Compound; Symmetry; Case; Theory; Remark; Result; experiment
MnCaCl6; -; atomically thin sheet; DFT-PBEsol; -; "lattice parameter a 6.501 Å; thickness t measured between outermost atomic centres 2.664 Å"; -
scheelite-type VScO4; -; Pb atom occupying a vanadium lattice site (Pb_V), 1 in 4; DFT (r2SCAN); -; "lattice parameter a 4.968 Å; cell length c 10.63 Å; mean dopant–neighbour distance over the 4 closest atoms 2.057 Å; volume change per atom 4.939 %"; -
hexagonal IrRu3; P63/mmc; Ni atom occupying a Ru lattice site (Ni_Ru), 1 in 18; DFT (r2SCAN); -; "lattice parameter a 5.409 Å; cell length c 4.280 Å; mean dopant–neighbour distance over the 12 closest atoms 2.669 Å; volume change per atom -0.713 %"; -
triclinic GaIn7GeP7; P1; middle pair; DFT (r2SCAN); -; "lattice parameter a 8.247 Å; unit-cell parameter b 8.302 Å; cell length c 13.90 Å; shortest Ge···Ge pair distance d_min 5.663 Å"; -
CrNiP; P-62m; -; DFT (r2SCAN); -; "lattice parameter a 5.952 Å; cell length c 3.503 Å"; -
Pt3GaO8; R-3m; Hg substituting for Ga, 1 in 4; r²SCAN+D3(BJ); -; "lattice parameter a 6.210 Å; cell length c 12.72 Å; mean dopant–neighbour distance over the 6 closest atoms 2.164 Å; volume change per atom 0.990 %"; -
HfCoSi; Pnma; W substituting for Hf, 12.5% W; DFT (r2SCAN); -; "lattice parameter a 6.299 Å; unit-cell parameter b 3.769 Å; cell length c 7.042 Å; mean dopant–neighbour distance over the 16 closest atoms 2.915 Å; volume change per atom -2.002 %"; -
chalcopyrite SnCdP2; -; -; hybrid DFT (HSE06); -; "lattice parameter a 5.937 Å; cell length c 11.57 Å"; a = 5.9, c = 11.52 Å
monoclinic Fe2Ba2LiN3; C2/c; C atom occupying a N lattice site (C_N) (6-fold site), 1 in 12; DFT-PBEsol; -; "lattice parameter a 6.754 Å; unit-cell parameter b 11.56 Å; cell length c 6.658 Å; mean dopant–neighbour distance over the 2 closest atoms 1.780 Å; volume change per atom 0.868 %"; -
tetragonal ordered Ge0.5Si0.5O2; I-4; Sn atom occupying a Ge lattice site (Sn_Ge), 1 in 5; DFT (r2SCAN); -; "lattice parameter a 5.019 Å; cell length c 7.496 Å; mean dopant–neighbour distance over the 4 closest atoms 1.930 Å; volume change per atom 3.112 %"; -
VCoSi; F-43m; -; DFT-PBEsol; -; "lattice parameter a 5.362 Å; crystallographic density D_x 5.945 g/cm³; mean nearest-neighbour distance 2.322 Å; average distance between Si and its 4 nearest neighbours 2.322 Å"; -
scheelite-type VLuO4; -; Ag atom occupying a Lu lattice site (Ag_Lu), 1 in 8; DFT (r2SCAN); -; "lattice parameter a 4.968 Å; cell length c 11.06 Å; mean dopant–neighbour distance over the 8 closest atoms 2.389 Å; volume change per atom 0.490 %"; -
monoclinic Ba6Ge2O; P21/c; -; DFT (r2SCAN); -; "lattice parameter a 7.605 Å; unit-cell parameter b 8.147 Å; cell length c 13.38 Å"; -
BaAg2GaSn; P4/nmm; -; DFT (r2SCAN); -; "lattice parameter a 4.811 Å; cell length c 10.87 Å; crystallographic density D_x 7.148 g/cm³; mean nearest-neighbour distance 2.889 Å; smallest interatomic separation 2.657 Å"; -
In2TeS; Pmn21; -; DFT-PBEsol; -; "lattice parameter a 4.194 Å; unit-cell parameter b 4.688 Å; cell length c 11.13 Å; crystallographic density D_x 5.906 g/cm³; mean nearest-neighbour distance 2.628 Å; smallest interatomic separation 2.540 Å"; -
Sn2Si3C2Ge3; C2; Pb substituting for Sn, 1 in 6; DFT (r2SCAN); -; "lattice parameter a 11.39 Å; unit-cell parameter b 5.277 Å; cell length c 8.241 Å; avg. dopant–NN distance 2.384 Å; volume change per atom 0.585 %"; -
Sb2SSeTe; -; Pb substituting for Sb (site 4 of 6) in a sheet, 1 in 18; DFT (r2SCAN); doubtful: the cells may differ in a second way, such as a distortion that only some of them made, so their differences needn't come from the stated change; "lattice parameter a 4.089 Å; unit-cell parameter b 21.32 Å; thickness t measured between outermost atomic centres 7.598 Å; mean dopant–neighbour distance over the 6 closest atoms 3.169 Å; relative change in area per atom 0.997 %"; -
Cr2Rh2C; R-3m; -; DFT-PBEsol; -; "lattice parameter a 2.709 Å; cell length c 25.92 Å; crystallographic density D_x 9.728 g/cm³; mean nearest-neighbour distance 2.187 Å; smallest interatomic separation 1.937 Å"; -
Pt5Al; Cmmm; -; DFT (r2SCAN); -; "lattice parameter a 3.897 Å; unit-cell parameter b 11.73 Å; cell length c 3.920 Å"; -
trigonal Cu2SrBaSi2; P-3m1; -; DFT (r2SCAN); -; "lattice parameter a 4.133 Å; cell length c 9.684 Å; crystallographic density D_x 4.731 g/cm³; mean nearest-neighbour distance 2.722 Å; smallest interatomic separation 2.386 Å"; -
Ta2WC3; I4/mmm; -; DFT (r2SCAN); -; "lattice parameter a 3.133 Å; cell length c 13.28 Å; crystallographic density D_x 14.82 g/cm³; mean nearest-neighbour distance 2.194 Å; smallest interatomic separation 2.171 Å"; -
Au3Sn2Ge2; C2/m; -; DFT (r2SCAN); -; "lattice parameter a 12.17 Å; unit-cell parameter b 3.962 Å; cell length c 7.531 Å; crystallographic density D_x 10.57 g/cm³; mean nearest-neighbour distance 2.644 Å; angle β between the conventional lattice vectors a and c 122.6 degrees"; -
tetragonal KSb4F13; I-4; -; hybrid DFT (HSE06); -; "lattice parameter a 9.843 Å; cell length c 6.379 Å"; a = 9.636, c = 6.365 Å (X-ray diffraction)
monoclinic Au2MgF8; C2/m; Cl atom occupying a F lattice site (Cl_F) (site 1 of 3), 1 in 24; HSE06+D3; -; "lattice parameter a 9.088 Å; unit-cell parameter b 6.480 Å; cell length c 5.604 Å; mean dopant–neighbour distance over the 2 closest atoms 2.347 Å; volume change per atom 4.305 %"; -
monoclinic VB3; C2/m; -; DFT (r2SCAN); -; "lattice parameter a 7.587 Å; unit-cell parameter b 2.941 Å; cell length c 5.891 Å"; -
orthorhombic AlZn2NO2; Cmc21; Cu atom occupying a Zn lattice site (Cu_Zn), 1 in 12; DFT (r2SCAN); -; "lattice parameter a 9.445 Å; unit-cell parameter b 5.533 Å; cell length c 5.173 Å; mean dopant–neighbour distance over the 4 closest atoms 2.019 Å; volume change per atom -0.062 %"; -
orthorhombic Pd13Pt3; Amm2; Zn atom occupying a Pd lattice site (Zn_Pd) (site 2 of 7), 1 in 26; DFT (r2SCAN); -; "lattice parameter a 7.831 Å; unit-cell parameter b 7.798 Å; cell length c 7.817 Å; mean dopant–neighbour distance over the 12 closest atoms 2.730 Å; volume change per atom -0.349 %"; -
AgInSn; R3m; -; DFT (r2SCAN); -; "lattice parameter a 3.486 Å; cell length c 20.23 Å; crystallographic density D_x 7.989 g/cm³; mean nearest-neighbour distance 2.918 Å; smallest interatomic separation 2.905 Å"; -
rhombohedral RhHf3S6; R-3; -; DFT (r2SCAN); -; "lattice parameter a 6.198 Å; cell length c 17.55 Å; crystallographic density D_x 7.088 g/cm³; mean nearest-neighbour distance 2.497 Å; smallest interatomic separation 2.482 Å"; -
Al2ZnO4 spinel; Fd-3m; Ag atom occupying an Al lattice site (Ag_Al), 1 in 8; hybrid DFT (HSE06); -; "lattice parameter a 8.174 Å; mean dopant–neighbour distance over the 6 closest atoms 2.119 Å; volume change per atom 3.484 %"; -
tetragonal InZr2Mg; P4/mmm; -; DFT (r2SCAN); -; "lattice parameter a 4.422 Å; cell length c 4.466 Å"; -
orthorhombic InBi3Te6; Cmc21; Cd atom occupying a Bi lattice site (Cd_Bi) (site 1 of 2), 1 in 12; DFT (r2SCAN); -; "lattice parameter a 12.50 Å; unit-cell parameter b 15.88 Å; cell length c 7.365 Å; mean dopant–neighbour distance over the 7 closest atoms 3.193 Å; volume change per atom -0.054 %"; -